Calculated properties

Within DFT (PBE), tetragonal Mn<sub>2</sub>Au in I4/mmm, tetragonal is found to have a density of 11.23 g/cm³, an energy above competing phases of 10 meV/atom, a cohesive energy of 3.66 eV/atom and a states at Fermi level of 0.37 per eV per atom.

orthorhombic YZrO<sub>2</sub>N in Pnma, orthorhombic was studied in DFT (r2SCAN), where its formation energy equals -3.0 eV/atom.

Within HSE06+D3, orthorhombic InSbO<sub>2</sub> in Imma, orthorhombic is found to have a theoretical band gap of 0.0 eV.

Within DFT (r2SCAN), ZrGa in R-3m is found to have a density of 7.23 g/cm³, an energy above competing phases of 143 meV/atom, a cohesive energy of 4.85 eV/atom and a states at Fermi level of 0.37 per eV per atom.

CsRbO in Pnma was studied in HSE06, on r²SCAN's cells, where its HSE06 gap's slope with pressure equals 384.8 meV per GPa.

hexagonal Ce<sub>3</sub>Cu<sub>3</sub>Ge<sub>2</sub>Si in P-62m, hexagonal was studied in DFT (r2SCAN), where its volume equals 21 Å³/atom.

rhombohedral CrVF<sub>6</sub> in R-3, rhombohedral was studied in r²SCAN+rVV10, where its formation energy equals -3.2 eV/atom.

Within DFT (r2SCAN), monoclinic Li<sub>2</sub>OsNbO<sub>6</sub> in Pc, monoclinic is found to have a density of 6.41 g/cm³, an energy above competing phases of 15 meV/atom and a cohesive energy of 5.62 eV/atom.

orthorhombic lanthanum trihydroxide in Imm2, orthorhombic was studied in r²SCAN+D4, where its formation energy equals -2.0 eV/atom. In experiments on La(OH)3 (P63/m), the formation enthalpy is -1410 kJ/mol (298.15 K).

Within DFT (r2SCAN), monoclinic Li<sub>2</sub>CoGeO<sub>4</sub> in Pc, monoclinic is found to have a density of 4.02 g/cm³, an energy above competing phases of 4 meV/atom and a cohesive energy of 4.78 eV/atom.

Within HSE06+D3, rhombohedral silver hexachlororhenate(IV) in R-3, rhombohedral is found to have a volume of 23 Å³/atom. In experiments on Ag2ReCl6 (R-3), the volume is 23.19 Å³/atom (293 K, diffraction).

triclinic Ag<sub>3</sub>V<sub>2</sub>F<sub>14</sub> in P-1, triclinic was studied in r²SCAN+U (remark: the magnetic order is undecided), where its magnetic moment equals 0.1 μB/atom.

Sn2MnNaS6 in P312 was studied in DFT (PBE), where its largest atomic moment equals 2.18 μB, its magnetisation equals 0.00 T, its size of the spin polarisation at Fermi level equals 0.0 % and its lead of parallel spins over the best other order equals 0.0 meV per magnetic atom.

Within rev-vdW-DF2, triclinic AuGaCl<sub>4</sub> in P-1, triclinic is found to have a magnetic moment of 0.0 μB/atom.

Within Slack's formula on r²SCAN+rVV10's elastic constants, triclinic Ag<sub>3</sub>Au<sub>5</sub>S<sub>4</sub> in P-1, triclinic is found to have a lattice thermal conductivity at 300 K by Slack's formula of 0.1 W/(m K).

cubic Nb<sub>3</sub>Ir in Pm-3n, cubic was studied in DFT (r2SCAN), where its shear modulus equals 111 GPa and its Young's modulus equals 287 GPa.

monoclinic Gd<sub>3</sub>FeAl<sub>5</sub> in C2/m, monoclinic was studied in DFT (r2SCAN), where its density equals 6.11 g/cm³, its energy above competing phases equals 22 meV/atom, its cohesive energy equals 4.32 eV/atom and its states at Fermi level equals 0.59 per eV per atom.

Nb9Rh in P4/mmm was studied in DFT (PBE), where its formation energy equals -0.1 eV/atom.

Within r²SCAN+rVV10, tetragonal CuFe<sub>2</sub>O<sub>2</sub>F<sub>4</sub> in P4<sub>2</sub>/mnm, tetragonal is found to have a theoretical least direct gap of 1.31 eV.

hexagonal CaCoOS in P6<sub>3</sub>mc, hexagonal was studied in DFT (r2SCAN), where its magnetic moment equals 0.0 μB/atom.

trigonal EuMg<sub>2</sub>Bi<sub>2</sub> in P-3m1, trigonal was studied in r²SCAN+rVV10, where its density equals 6.67 g/cm³, its energy above competing phases equals -132 meV/atom and its cohesive energy equals 2.95 eV/atom.

Within DFT (PBE), tetragonal caesium tetrachloroaurate in I4/mcm, tetragonal is found to have a density of 3.42 g/cm³, an energy above competing phases of 30 meV/atom and a cohesive energy of 2.57 eV/atom. Experiment gives CsAuCl4 (monoclinic, C2/c) a density of 4.118 g/cm³.

Within r²SCAN+rVV10, orthorhombic niobium oxide trifluoride in Cmcm, orthorhombic is found to have a magnetic moment of 0.0 μB/atom.

Within r²SCAN+U, TiCrSiO5 in P-1 (remark: the magnetic order is undecided) is found to have a largest atomic moment of 2.43 μB, a magnetisation of 0.00 T and a lead of parallel spins over the best other order of -19 meV per magnetic atom.

Within r²SCAN+rVV10, monoclinic ZnGe<sub>5</sub>As<sub>2</sub> in P2, monoclinic is found to have a mass that the first step takes up as O2 of 22.1 %.

cubic perovskite lanthanum aluminium oxide was studied in DFT (r2SCAN), where its density equals 6.54 g/cm³, its energy above competing phases equals -67 meV/atom and its cohesive energy equals 6.82 eV/atom. Experimentally, LaAlO3 (perovskite, R-3c) has a density of 6.532 g/cm³ (from unit-cell volume).

Within DFT (r2SCAN), cubic sodium tetrathiophosphate is found to have a density of 2.24 g/cm³, an energy above competing phases of 6 meV/atom and a cohesive energy of 3.35 eV/atom. In experiments on Na3PS4 (I-43m), the density is 2.2 g/cm³ (cubic, approximate value).

tetragonal SmRuSi in P4/nmm, tetragonal was studied in DFT (PBE), where its density equals 7.68 g/cm³, its energy above competing phases equals -26 meV/atom and its states at Fermi level equals 0.79 per eV per atom.

Within DFT (PBE), cubic Au<sub>2</sub>Se in Pn-3m, cubic is found to have a theoretical least direct gap of 1.55 eV.

Within optB86b-vdW, HgSnF6 in R-3 is found to have a formation energy of -2.1 eV/atom.

Within DFT (PBEsol), chalcopyrite silver indium ditelluride is found to have a magnetic moment of 0.0 μB/atom.

Within DFT (r2SCAN), α-tungsten monoboride is found to have a density of 15.63 g/cm³, a cohesive energy of 7.46 eV/atom and a states at Fermi level of 0.28 per eV per atom. When it is measured, the density is 16 g/cm³ (α, tetragonal, theoretical density) and the cohesive energy is 7.73 eV per atom (tetragonal, atomization energy from thermochemical data at 298 K).